1. HfTi6S14 (R-3): HSE06+D3 theoretical VBM–CBM gap 0.62 eV
2. monoclinic erbium tantalate (C2/c): DFT-r2SCAN (remark: 4f levels left out) theoretical VBM–CBM gap 4.66 eV
3. orthorhombic Hf8Ba7RbN16 (Amm2): DFT-r2SCAN theoretical VBM–CBM gap 0.00 eV
4. rosiaite (lead metaantimonate): DFT-r2SCAN theoretical VBM–CBM gap 2.61 eV [experimental value: optical gap = 3.54 eV (taking the edge as indirect, at an unstated temperature, by diffuse reflectance, on a powder)]
5. rhombohedral Ti16Li8B40H2Cl (R-3m): DFT-r2SCAN theoretical VBM–CBM gap 0.00 eV
6. tetragonal AlCuSi2P4 (I-4): r²SCAN+rVV10 theoretical VBM–CBM gap 1.18 eV
7. trigonal ScCu2YTe2Se2 (P3m1): DFT-HSE06 theoretical VBM–CBM gap 1.28 eV
8. monoclinic SbSe2 (C2/m): DD-r²SCANH with spin-orbit coupling theoretical VBM–CBM gap 1.32 eV
9. defect chalcopyrite mercury thiogallate: DFT-HSE06 theoretical VBM–CBM gap 2.66 eV [experimental value: band gap = 2.84 eV (defect chalcopyrite, 298 K)]
10. triclinic Mn3PdO8·4H2O (P-1): DFT-HSE06 theoretical VBM–CBM gap 2.79 eV
11. InAl3Te6 (P31): G0W0 with spin-orbit coupling theoretical VBM–CBM gap 2.03 eV
12. Zn3BeAl8O16 (P-4m2): DFT-HSE06 theoretical VBM–CBM gap 6.40 eV
13. orthorhombic nickel metavanadate (Pbcn): HSEsol theoretical VBM–CBM gap 3.93 eV
14. monoclinic CuLiSi2B12 (C2/m): DFT-HSE06 theoretical VBM–CBM gap 2.02 eV
15. tetragonal CuPdFe2 (P4mm): DFT-r2SCAN theoretical VBM–CBM gap 0.00 eV
16. tetragonal VNiAgO4 (P4_122): DFT-HSE06 theoretical VBM–CBM gap 2.77 eV
17. orthorhombic lead zirconate (Pnma): DFT-r2SCAN theoretical VBM–CBM gap 3.11 eV
18. rhombohedral RbFeCO6Se (R3): r²SCAN+U+rVV10 theoretical VBM–CBM gap 2.33 eV
19. tetragonal Cd2NiTi4 (I4/mmm): DFT-r2SCAN theoretical VBM–CBM gap 0.00 eV
20. monoclinic TaCoTe2 (P2_1/c): DFT-r2SCAN theoretical VBM–CBM gap 0.00 eV
21. Mg4Cd4Zn7GeSe16 (C2): DFT-r2SCAN theoretical VBM–CBM gap 0.87 eV
22. orthorhombic tantalum oxyphosphate (Pnma): evGW0 theoretical VBM–CBM gap 5.76 eV
23. hexagonal CuHo3SiSe7 (P6_3): DFT-HSE06 (remark: 4f levels left out) theoretical VBM–CBM gap 2.55 eV
24. K2LiVO4 (Cmc21): GW (G0W0@r²SCAN) theoretical VBM–CBM gap 6.99 eV